Simulation summary

According to HSE06, AgSiP (#160) has a computed minimum vertical band gap of 1.738 eV.

According to PBEsol, GaAl$_2$As$_3$ (#156) (+2.4% biaxial strain in the (11-20) plane, other dimensions held) has an average nearest-neighbor distance ⟨d$_{NN}$⟩ of 2.492 Å, a min. Ga–1NN distance of 2.495 Å and a maximum first-shell Ga–neighbour separation r$_{max}$ of 2.515 Å.

According to PBEsol, MoGe$_2$C$_3$ (#156) (remark: without LO-TO splitting) has a highest-frequency Γ mode without LO–TO splitting of 704 1/cm.

In experiments on unstrained ZrC (Fm-3m), the volume is 12.98 Å³/atom (298 K, diffraction). At the MS-PBEl level, cubic zirconium carbide (-1.5% biaxial strain in the (110) plane) shows a cell volume per atom of 12.8 Å³/atom.

According to MGGAC, CaLaPd$_2$As$_2$ (#164) (remark: doubtful: the average over energy may be far from the value at the Fermi level itself, and can even change the other way) has an average DOS within approximately ±0.2 eV of the Fermi level of 0.232 states/eV per atom.

At the HSE06+D3(BJ) level, Zr$_3$Se$_2$SH$_3$Cl$_3$ (#8) (remark: doubtful) shows a CBM effective mass of 0.77 m₀.

According to HSE06, ordered GaP$_{0.6}$Sb$_{0.4}$ (#160) (+1.6% uniaxial strain along [11-20]) has a computed minimum vertical band gap of 0.308 eV, an E(ε) − E(0) of 2.607 meV per atom and a uniaxial stress (tension positive) of 2.087 GPa.

As measured, unstrained VB2 (P6/mmm) has a volume of 7.82 Å³/atom (diffraction). At the PBEsol level, vanadium diboride (VB$_2$) (#166) (+0.8% uniaxial strain along [0001]) shows a cell volume per atom of 8.2 Å³/atom.

At the PBEsol+DMFT level, 2H-MoTe2 (P63/mmc) (-3% biaxial strain in the (0001) plane, other dimensions held) shows a max. long-lived d moment (PM state) of 0.000 Bohr magnetons and a largest instantaneous d-electron local moment of 1.772 Bohr magnetons.

According to PBEsol, ordered Hf$_{0.5}$Zr$_{0.5}$O$_2$ (#7) has a formation energy of -3.54 eV/atom.

According to r²SCAN+rVV10, CdZnGeO$_4$ (#26) (remark: doubtful) has a hole effective mass (harmonic mean over directions) of 2.456 m₀.

According to HSE06, ordered Ta$_{0.5}$Nb$_{0.5}$Mo$_4$ (#65) (-1% biaxial strain in the (001) plane) has a cell volume per atom of 15.7 Å³/atom.

At the PBEsol level, ordered Sn$_{0.375}$Ge$_{0.25}$Si$_{0.375}$ (#8) shows a cell volume per atom of 25.8 Å³/atom.

At the MACE-MPA-0 (machine-learned potential) level, Ba$_2$AgO$_3$ (#71) shows a G$_{VRH}$ of 34.47 GPa, a Young's modulus E in the Hill approximation of 89.42 GPa, a Poisson's ratio from the Hill-averaged bulk and shear moduli of 0.297, a longitudinal sound velocity v$_l$ (polycrystalline) of 4.360 km/s, an aggregate shear-wave velocity V$_S$ of 2.343 km/s and a Debye temperature from elastic constants of 292.0 K.

According to r2SCAN, niobium gallium carbide MAX phase (#194) has a bulk resistivity at room temperature of 23.8 μΩ cm.

At the LDA level, HfMnAu$_4$ (#123) (at 16 GPa) shows an average DOS within approximately ±0.2 eV of the Fermi level of 0.440 states/eV per atom, a DOS spin polarization near E$_F$ of 18.10 % and a largest single-site spin moment (m$_{max}$) of 3.615 Bohr magnetons.